- Re3B (space group Cmcm): MS2 lattice parameter a 2.878 Å, lattice parameter b 9.306 Å, lattice parameter c 7.258 Å; vs expt.: a = 2.89, b = 9.313, c = 7.258 Å (diffraction, on the paper's own axes)
- Ta4Na2O11 (space group R-3c): PBE0 V/N 12 Å^3/atom; vs expt.: volume 11.99 Å³/atom (diffraction)
- ZrCuCsS3 (space group Cmcm): RPBE calculated direct band gap 0.73 eV; vs expt.: band gap 1.42 eV (diffuse reflectance)
- Sm4GaSbS9 (space group Aea2), on the r2SCAN structure: r2SCAN with independent particles and HSE06's gap, where absorption reaches 1 per μm (remark: by direct transitions alone, 0.09 eV above the indirect gap; 4f levels left out) calculated optical bandgap 3.17 eV; vs expt.: band gap 2.23 eV (orthorhombic)
- zircon-type yttrium orthovanadate: RPBE heat of formation -2.9 eV/atom
- scheelite-type europium(II) tungstate: HSEsol (remark: of the electrons alone, at long wavelengths) refractive index n 2.00, optical anisotropy Δn 0.0201
- 1T-vanadium diselenide: vdW-DF2 (remark: without LO-TO splitting) highest phonon wavenumber at q = 0 (without LO–TO splitting) 262 cm-1
- Pb2RbCl5 (space group P2_1/c): revTPSS heat of formation -1.4 eV/atom
- columbite-type nickel niobate: revPBE+D3 (remark: D3 may have made this false) calculated band gap 1.4 eV; vs expt.: band gap 2.2 eV (columbite-type orthorhombic)
- Nb2CuTl3Se12 (space group P2_1/c), at the r2SCAN+rVV10 geometry: DFT-HSE06 calculated band gap 1.7 eV
- LaCsP4O12 (space group P2_1): optB86b-vdW heat of formation -2.6 eV/atom
- cubic aluminum antimonide, at the r2SCAN+rVV10 geometry: G₀W₀@r2SCAN calculated band gap 2.0 eV; vs expt.: band gap 1.6 eV (zincblende, 0 K)